optB88-vdW gives the point defect Cr_Co in Ta-Co compound TaCo2 (Fd-3m, #227) (sublattice concentration 1/16) a near-Fermi-level density of states (DOS, window half-width ≈ 0.4 eV) of 1.367 states/eV per atom.

BEEF-vdW predicts that WTiC2 (tungsten titanium carbide) (Pmm2, #25) has a near-Fermi-level density of states (DOS, window half-width ≈ 0.4 eV) of 0.765 states/eV per atom.

r2SCAN meta-GGA gives the (11-20) surface of Ag2Cu2In (R-3m) (10.1 Å film) a WF of 4.15 eV.

DFT-LDA gives a (100) slab of Sr-Co-Ga compound SrCo2Ga2 (I4/mmm, #139) (4.1 Å thick) a WF of 3.58 eV.

optPBE-vdW gives Be3ZnTe2S2 (Cmm2, #35) an average electron effective mass of 0.30 mₑ.

DFT-LDA predicts that the point defect V_Zn (q = 0) (8-fold site) in Ca-Ag-Zn compound Ca2AgZn5 (P21/m, #11) (32-atom simulation cell) has a near-Fermi-level density of states (DOS, window half-width ≈ 0.4 eV) of 0.492 states/eV per atom.

PET-OMat-S (machine-learned potential) gives a (110) slab of V-Mo-Fe compound V2MoFe (Fm-3m, #225) (8.3 Å thick) a specific surface energy of 2.69 J/m2.

HISS gives a (110) slab of Pt5Ge2 (platinum germanide) (C2/c, #15) (9.9 Å thick) (remark: doubtful: it includes the strain energy of another functional's geometry) a specific surface energy of 1.80 J/m2.

DD-RSH-CAM gives a neutral Ba vacancy in Ba2BiNbO6 (R-3) (30-atom cell) a calculated width of the largest electronic gap close to EF of 2.345 eV and a calculated electronic gap between occupied and empty levels of 2.345 eV. In experiments on Ba2BiNbO6 (double perovskite, R-3), the band gap is 2.8 eV (film, 300 K, UV-vis-NIR absorption).

HSE06 hybrid DFT predicts that the Sr-Ca-Sn compound SrCaSn (Pnma, #62) has a volume per atom of 35.3 A^3/atom. In the lab, SrCaSn (Pnma) shows a volume of 35.12 Å³/atom (diffraction).

DFT (PBEsol) gives BaCrSeO6 (C2) a maximum local spin moment of 1.804 Bohr magnetons.

SevenNet-0 (machine-learned potential) gives Cs2PdTeO6 (P-3m1) (remark: without LO-TO splitting) a highest Γ-point phonon frequency of 658 cm⁻¹.